Computed values

DFT-PBEsol predicts that CsZnSb (P-6m2) (remark: without LO-TO splitting) has a maximum zone-center phonon frequency (no LO-TO splitting) of 203 cm-1.

DFT-HSE06 gives TaZr2TiN4 (Pmm2) an average volume per atom of 10.9 Å^3/atom.

DFT-PBEsol gives CdAl3N (Pm-3m) (with the lattice vectors of CdSc3N) a lowest optical-branch frequency at the BZ center (negative for an imaginary mode) of -198.1 cm-1.

DFT-PBEsol predicts that VW7 (P4/mmm) has an intrinsic resistivity at 300 K of 4.8 uOhm cm.

DFT (LDA) predicts that Ge7S3Se4 (R3m) (remark: doubtful: the gap is so narrow that the bands may be inverted) has an average electron effective mass of 0.11 mₑ.

HISS+SOC gives InBiCl6 (P312) a theoretical Eg^dir of 3.944 eV.

MS-PBEl gives ZrTiGe (I4/mmm) an average volume per atom of 18.1 Å^3/atom.

DFT-r2SCAN predicts that Y3InO6 (R3) (remark: doubtful) has a mh* (harmonic average over directions) of 4.063 mₑ.

DFT-HSE06 gives Hf3Pb (Cmcm) an electronic density of states near the Fermi level (within about 0.2 eV) of 0.663 states/eV per atom.

GFN1-xTB (tight binding) gives SnSi7 (I-42m) (-3% biaxial strain parallel to (001), zero out-of-plane strain) an energy difference ΔE with respect to the unstrained lattice of 27.05 meV/atom and an average in-plane normal stress (+ tensile, − compressive) of -6.786 GPa.

DFT (LDA) predicts that ScAg5Si (P4/mmm) (with the lattice vectors of ScPt5Si) has an electronic density of states near the Fermi level (within about 0.2 eV) of 0.561 states/eV per atom.

DFT-PBEsol predicts that Na3AsS4 (Pmn21) has a bulk modulus B0 of 23 GPa.

DFT-HSE06 predicts that Ba2CeRuO6 (Fm-3m) has a magnetic moment per atom of 0.20 μ_B/atom.

DFT-r2SCAN gives AlInWO6 (P312) (-2% (10-10) biaxial strain) (remark: without LO-TO splitting) a maximum zone-center phonon frequency (no LO-TO splitting) of 877 cm-1.

DFT (LDA) gives Ag2HgSnS2TeSe (Cm) a theoretical Eg of 0.00 eV.

DFT-r2SCAN predicts that BaGeF6 (R-3) has a ΔEf of -3.32 eV/atom.

r2SCAN-L gives RuPt2 (Cmcm) an electronic density of states near the Fermi level (within about 0.4 eV) of 1.559 states/eV per atom.

DFT-HSE06 gives VMo2NbC4 (Cmmm) a ΔEf of -0.21 eV/atom.

DFT-HSE06 predicts that Cu2Ga2Te3S (C2) has a highest zone-center phonon frequency of the computed cell of 310.7 cm-1 and a ΔE_mix vs. I-42d CuGaS2 and I-42d CuGaTe2 of 29.38 meV/atom.

WC gives Cr3Al (Fm-3m) (with the lattice vectors of Co3Al) (remark: doubtful) a magnetic moment per atom of 0.65 μ_B/atom.

DFT-PBEsol predicts that NiAg2 (I4/mmm) has a bulk modulus B0 of 145 GPa.

PBEsol+D3(BJ) gives NiAs-type BaO (input structure in space group P63/mmc) a theoretical Eg of 2.31 eV. Measurements on BaO (Fm-3m) find a band gap of 3.95 eV.

DFT (LDA) predicts that KBC (P-6m2) has a lowest optical-branch frequency at the BZ center (negative for an imaginary mode) of 170.8 cm-1.

DFT-r2SCAN predicts that Ta2WB6 (R-3m) has an average volume per atom of 9.0 Å^3/atom.

DFT-r2SCAN gives Ta5WCN5 (P3m1) a ΔEf of -0.99 eV/atom.

DFT-PBEsol predicts that In2Al4P5As (P3m1) has a theoretical Eg^dir of 1.485 eV.

DFT-PBEsol gives ZnGeO3 (Amm2) an average volume per atom of 14.3 Å^3/atom.

DFT-PBEsol predicts that CsAgTe (P6_3/mmc) has an average electron effective mass of 0.07 mₑ.

DFT-r2SCAN predicts that KCaI2Br (P1) has a highest zone-center phonon frequency of the computed cell of 199.7 cm-1 and a ΔE_mix vs. R-3 KCaBr3 and R-3 KCaI3 of 7.328 meV/atom.

PET-OMat-S (machine-learned potential) gives MnInSn (Pmmm) a ΔEf of 0.10 eV/atom.

evGW@r2SCAN predicts that AgPbTeF (P4/nmm) has a theoretical Eg of 1.31 eV.

DFT-r2SCAN predicts that Cd2Si2P3Sb (C2) has a theoretical Eg^dir of 1.122 eV.